In experiments on Si (Fd-3m), the volume is 20.02 Å³/atom (298 K, diffraction). DFT-PBE predicts that Si-XII has a volume of 18.2 Å³ per atom.
DFT-PBEsol gives the (010) face of ordered Mg₀.₆Zn₀.₄O (space group Immm) (8.5 Å film) a CBM depth below vacuum of 2.72 eV.
optB88-vdW predicts that a bismuth-for-molybdenum substitution in TaMoSe₄ (space group P6̄m2) (1 in 4) (remark: doubtful: it includes the strain energy of another functional's geometry) has a substitution energy of 4.16 eV.
revPBE predicts that a film with its surfaces parallel to the (010) planes of TiSnO₄ (about 10 Å thick ({110} on the underlying tetragonal axes), with Se for the outermost O) has a work function Φ of 5.46 eV.
HSE06@PBE predicts that Cd₂HgS₂Se (space group P3m1) has a computed bandgap of 0.96 eV.
DFT-PBEsol predicts that NbSi₂C₃ (space group P3m1) has an electronic density of states near the Fermi level (within about 0.4 eV) of 0.367 states/eV per atom.
DFT-PBEsol predicts that a neutral oxygen vacancy (site 5 of 6) in ordered Ti₀.₇₅Zr₀.₂₅O₂ (space group Pmm2) (48-atom cell) has an average outward breathing displacement of the defect's nearest neighbours of 0.084 angstrom and a greatest distance moved by any host atom of 0.339 angstrom.
DFT-PBE gives cubic perovskite BaTiO₃ a max. Γ phonon freq. (computed cell) of 717.3 cm^-1.